At the GW (G0W0@r2SCAN) level, wurtzite InP (space group P63mc) (-4.5% biaxial strain in the (10-10) plane) shows a calculated Eg (direct) of 1.356 eV. In experiments on InP (P63mc), the band gap is 1.42 eV (nanostructure, 300 K, photoluminescence).